At the PBEsol level, Ge substituting for Sb in hexagonal Na3Sb (P63/mmc) (1 in 6) shows a computed highest occupied to lowest unoccupied eigenvalue gap of 0.000 eV.
According to LDA, a (010)-oriented surface of HfZr2CN2 (Imm2) (d_slab = 9.2 Å) has an electron work function of 2.69 eV.
Experiment gives YAlO3 (P63/mmc) a volume of 12.34 Å³/atom (diffraction). According to PBE, cubic perovskite YAlO3 has an atomic volume of 10.3 Å³/atom.
At the PBE level, the (11-20) surface of PTaC2 (R3m) (12.1 Å film) (remark: doubtful: it includes the strain energy of another functional's geometry) shows a surface energy per unit area of 0.79 J m⁻².
At the LDA level, a sheet of Mo2S3Se (Pmn21) (2 layers) (remark: doubtful) shows a conduction band minimum below the vacuum level of 4.91 eV.
According to r²SCAN, ordered W0.5Mo0.5Te2 (Pmma) (remark: doubtful: it includes the strain energy of another functional's geometry) has a ΔHf of -0.21 eV atom⁻¹.
According to PBE, a (010)-oriented surface of NbPt2 (Immm) (d_slab = 9.9 Å) has an average DOS within approximately ±0.2 eV of the Fermi level of 0.825 states/eV per atom.
At the PBE level, a (110)-oriented surface of MgPb4SnS6 (P2/m) (d_slab = 3.6 Å) shows an avg. NN distance rNN of 2.609 Å, a z_max − z_min of the slab's atomic positions of 3.045 Å and a shortest interatomic distance d_min of 2.537 Å.
At the PBE level, In4SiGe3O14 (R-3m) shows a lattice parameter a of 6.956 Å and a unit cell dimension c of 16.80 Å.
At the SevenNet-0 (machine-learned potential) level, BaGa5 (P6/mmm) shows a polycrystalline shear modulus in the Voigt-Reuss-Hill approximation of 3.60 GPa, a Young's modulus E in the Hill approximation of 10.49 GPa, a C11 of 48.74 GPa, a C12 of 40.25 GPa, a C13 of 30.65 GPa and a C33 of 52.96 GPa.
According to PBEsol, a neutral In interstitial in ScInSi2O7 (C2) (33-atom cell) has a total spin magnetic moment of the cell of 1 μ_B and a highest spin magnetic moment among all atomic sites of 0.068 μ_B.
At the PBEsol level, RuRh (C2/m) shows an average DOS within approximately ±0.2 eV of the Fermi level of 1.184 states/eV per atom and an average Fermi velocity of 4.948 10⁵ m/s.